crystal  space group  system  theory  remark  result  experimental value
Ti2Ru3Ir3Al4  Imm2  neutral Ru vacancy (site 2 of 3), 24-atom cell  PBEsol  -  density of states within about 0.4 eV of the Fermi level 0.256 states/eV per atom  -
Co6Rh  No. 139  substitutional aluminum impurity at the cobalt site (AlCo) (site 2 of 3), 1 in 30  r2SCAN  -  density of states within about 0.4 eV of the Fermi level 0.812 states/eV per atom; spin polarisation near the Fermi level -60.60 %; net spin moment of the cell 56.64 μB; largest spin moment on one atom 1.973 μB  -
Zn3Ca2 (1 0 0) surface  No. 71  6.6 Å film  BEEF-vdW  doubtful: it includes the strain energy of another functional's geometry  surface energy 0.7 J/m2  -
Fe5As (0 1 0) surface  No. 65  17.8 Å film  BEEF-vdW  -  net magnetic moment 1.8 μB/atom  -
bismuth vanadate (BiVO4)  No. 5  (1 0 0) slab, 6.3 Å film  r2SCAN  -  ionization energy 8.2 eV  -
TlCsTe (11-20) surface  No. 156  9.9 Å film  HISS+SOC  -  theoretical band gap 1.9 eV  -
La8SiSb5Bi2  No. 72  close pair  vdW-DF-cx  doubtful: it includes the strain energy of another functional's geometry  interaction energy of the pair (negative for attraction) -0.015 eV  -
B20 PtAl  P213  Zn substituting for Pt, 1 in 16  HSE06  -  density of states within about 0.4 eV of the Fermi level 0.101 states/eV per atom  -
RuCs2O2Cl4 (1 0 1) surface  No. 139  11.6 Å film  HISS+SOC  -  theoretical smallest direct gap 3.961 eV  -
Co2FeSi  Fm-3m  -  LDA  -  density of states within about 0.4 eV of the Fermi level 1.269 states/eV per atom; spin polarisation near the Fermi level -65.68 %; largest spin moment on one atom 2.563 μB  ordered moment = 2.6 μB (L2_1 full Heusler, for Fe, 300 K, XMCD at L2)
La3Cu2  I4/mmm  -  PBEsol  without LO-TO splitting  highest zone-center phonon frequency 114 cm-1  -
ordered CdSe0.5S0.5  No. 115  -  PBEsol  -  volume 26 Å³/atom  -
ε-ditungsten carbide  -  substitutional indium impurity at the tungsten site (InW), 1 in 18  rev-vdW-DF2  -  density of states within about 0.4 eV of the Fermi level 0.507 states/eV per atom  -
Bi3Pt2Mg8 (1 0 0) surface  No. 65  13.4 Å film  r2SCAN  -  work function 3.8 eV  -
ZrHf5C2N4  No. 164  neutral hafnium vacancy (VHf) (site 1 of 3), 36-atom cell  PBEsol  -  density of states within about 0.4 eV of the Fermi level 0.194 states/eV per atom  -
Hf2CoAu  P21/m  (010) surface, 6.2 Å film  HSEsol  -  work function 4.0 eV  -
NiAs-type aluminum phosphide  No. 194  substitutional mercury impurity at the aluminum site (HgAl), 1 in 18  r2SCAN  -  lattice constant a 3.609 Å; lattice constant c 5.765 Å; mean distance from the doped site to its 6 nearest neighbours 2.657 Å; change in volume per atom 2.081 %  -
Ag2CdSiSe2Te2  Fmm2  As substituting for Te, 1 in 8  PBEsol  -  density of states within about 0.4 eV of the Fermi level 0.162 states/eV per atom  -
Sr6Cd4GeP7  C2/m  close pair  optPBE-vdW  doubtful: it includes the strain energy of another functional's geometry  interaction energy of the pair (negative for attraction) -0.026 eV  -
FeLi2Br4  No. 65  neutral lithium vacancy (VLi), 28-atom cell, from the pure elements  SevenNet-l3i5 (machine-learned potential)  -  formation energy 2.3 eV  -
ZnBe2BaB2O6F2  No. 147  substitutional nitrogen impurity at the oxygen site (NO), 16.7% N  PBEsol  -  net spin moment of the cell 1 μB; largest spin moment on one atom 0.457 μB  -
HfTiGe  P-62m  (10-10) surface, 18.2 Å film  r²SCAN+SOC  doubtful: it includes the strain energy of another functional's geometry  surface energy 2.4 J/m2  -
zinc selenide (ZnSe)  No. 136  -  revTPSS  -  median energy of the optical transitions 5.347 eV  -
Sn3Zr5P  No. 193  substitutional arsenic impurity at the phosphorus site (AsP), 1 in 4  SG4  doubtful: it includes the strain energy of another functional's geometry  substitution energy 0.7 eV  -
MgZn7O8  C2  -  HSE06  -  theoretical widest gap near the Fermi level 2.709 eV; theoretical gap between filled and empty levels 2.709 eV  -
LiRb2AsO4  No. 4  substitutional barium impurity at the rubidium site (BaRb) (7-fold site), 1 in 8  PBEsol  doubtful: it relaxed to a cell whose proportions differ from the given one's by over 8%  theoretical widest gap near the Fermi level 1.963 eV; theoretical gap between filled and empty levels 0.304 eV  -
InCu4Sc  No. 216  substitutional zinc impurity at the copper site (ZnCu), 1 in 16  optPBE-vdW  -  density of states within about 0.4 eV of the Fermi level 0.348 states/eV per atom  -
Ga3In4As4Sb3  No. 160  -  r²SCAN+SOC  -  theoretical gap between filled and empty levels 0.000 eV  -
PtRh2 (1 0 0) surface  No. 139  4.1 Å film  mBEEF  doubtful: it includes the strain energy of another functional's geometry  surface energy 2.2 J/m2  -
CsH2N  No. 11  -  HSE12s  -  theoretical smallest direct gap 3.302 eV  -
α-cristobalite silica  No. 92  substitutional gold impurity at the silicon site (AuSi), 6.25% Au  HSE06  -  theoretical widest gap near the Fermi level 3.272 eV; theoretical gap between filled and empty levels 1.238 eV; net spin moment of the cell 1 μB; largest spin moment on one atom 0.316 μB  undoped SiO2 (quartz, P3121): band gap = 9.0 eV (approximate)
AgRb2PS4  No. 2  neutral rubidium vacancy (VRb) (7-fold site), 32-atom cell, from the pure elements  PBEsol+D3(BJ)  doubtful: it includes the strain energy of another functional's geometry  formation energy 3.7 eV  -